DFT results

crystal & space group & system & functional & remark & result & lab value \\
\hline
monoclinic O7Ti2V2 & C2/m & - & r2SCAN+U & - & density 3.86 g/cm³; energy above competing phases 89 meV/atom & - \\
Y3Ga & Pm-3m & - & r2SCAN meta-GGA & - & calculated band gap 0.00 eV & - \\
cubic CaRh4Th & F-43m & - & r2SCAN meta-GGA & - & density 10.52 g/cm³; energy above competing phases -10 meV/atom; cohesive energy 5.64 eV/atom; states at Fermi level 0.51 per eV per atom & - \\
BiPdTe & P213 & - & r2SCAN+rVV10 & - & volume 24.9 Å³ per atom & - \\
monoclinic AsP3Si2Zn2 & C2 & - & HSE06 hybrid DFT & - & calculated band gap 1.91 eV & - \\
tetragonal NTa2Zr & P4/nmm & dilute Sn dopant & r2SCAN meta-GGA & - & heat of solution of Sn 0.34 eV; heat of solution of Sn at saturation 1.22 eV; change of volume by one atom of Sn 2.7 Å³ & - \\
orthorhombic B2Fe & Pnma & - & HSE06 hybrid DFT & - & calculated band gap 1.17 eV & - \\
tetragonal Ir2TaZn(110) surface & I4/mmm & - & r2SCAN meta-GGA & - & work function 4.25 eV & - \\
rhombohedral Co10Ge3O16 & R-3m & - & r2SCAN meta-GGA & - & volume 10.1 Å³ per atom & volume 10.18 Å³/atom (295 K, diffraction) \\
monoclinic Ag2NiO2(001) surface & C2/m & - & r2SCAN meta-GGA & on (001), next to Ag & energy of H2's fragments side by side in r2SCAN -0.43 eV & - \\
Fe2CoSn & F-43m & (110) surface & RPBE & - & adsorption energy of H by RPBE -0.59 eV; adsorption energy of S by RPBE -2.01 eV; adsorption energy of H less that of S by RPBE 1.42 eV & - \\
monoclinic SeTeW & C2/m & - & r2SCAN+rVV10 & - & density 9.03 g/cm³; energy above competing phases 16 meV/atom; cohesive energy 4.88 eV/atom; states at Fermi level 0.23 per eV per atom & - \\
monoclinic AlO4P & P2_1 & - & DFT-LDA & - & shear modulus 17 GPa; Young's modulus 36 GPa & AlO4P (α-quartz type, P3121): shear modulus 33.02 GPa (298 K, Hill average from single-crystal constants, ultrasonic pulse) \\
TiVN2 & P4/mmm & neutral N vacancy, N-rich & r2SCAN meta-GGA & - & formation energy 2.40 eV & - \\
rhombohedral HfLa2MgO6 & R-3 & - & an estimate of Ce³⁺'s light (PBEsol ΔSCF and a learned potential's force constants) & - & estimated Stokes shift of Ce³⁺ 0.31 eV; estimated width of each of Ce³⁺'s two emission bands at 300 K 229 meV & - \\
cubic Bi3Sc4 & I-43d & - & r2SCAN+rVV10 & - & volume 24.9 Å³ per atom & - \\
monoclinic O47W17 & P2/m & - & r2SCAN+U & the magnetic order is undecided & largest atomic moment 0.62 μB; magnetisation 0.02 T; size of the spin polarisation at Fermi level 7 %; lead of parallel spins over the best other order -5 meV per magnetic atom & - \\
monoclinic Na2O5Te2 & C2/c & - & HSE06 hybrid DFT & - & net magnetic moment 0.00 μB per atom & - \\
orthorhombic Cr11SbSi24 & F222 & - & r2SCANh & - & volume 12.0 Å³ per atom & - \\
rhombohedral AlMgNO(11-20) surface & R3m & - & r2SCAN+rVV10 & - & ionization potential 4.83 eV & - \\
tetragonal Mn2Sb & - & - & r2SCAN meta-GGA & the magnetic order is undecided & net magnetic moment 0.29 μB per atom & saturation moment per atom 0.627 μB (0 K, absolute saturation) \\
hexagonal Al9Ni2Rb & P6/mmm & - & r2SCAN meta-GGA & - & density 3.46 g/cm³; energy above competing phases -19 meV/atom; cohesive energy 3.83 eV/atom; states at Fermi level 0.23 per eV per atom & - \\
orthorhombic Ge2NiPr(001) surface & Cmcm & without spin polarization & r2SCAN meta-GGA & - & surface energy 1.12 J/m² & - \\
SrAcAl & P63/mmc & - & r2SCAN meta-GGA & - & formation energy -0.20 eV per atom & - \\
monoclinic Br5Na2Sb & C2 & - & HSE06 hybrid DFT & - & calculated least direct gap 2.06 eV; calculated band gap with spin-orbit coupling 1.94 eV & - \\
tetragonal Si3Ta5(310) surface & - & - & r2SCAN meta-GGA & - & surface energy 2.74 J/m² & - \\
Y16Zn7CrS32 & P-43m & (111) surface & r2SCAN meta-GGA & - & surface energy 0.72 J/m² & - \\
rhombohedral HfNi6Si4 & R-3m & - & r2SCAN meta-GGA & the magnetic order is undecided & net magnetic moment 0.11 μB per atom & - \\
ZrAsTe & Immm & - & r2SCAN+rVV10 & - & volume 23.8 Å³ per atom & - \\
tetragonal AgBaFS & P4/nmm & - & r2SCAN+rVV10 & - & volume 20.7 Å³ per atom & - \\
rhombohedral CdSe5Zn4(11-20) surface & R3m & - & r2SCAN+rVV10 & - & surface energy 0.49 J/m² & - \\
Cu10Hg3Zn2Sn5S20 & C2 & - & HSE06 hybrid DFT & - & calculated band gap 0.86 eV & - \\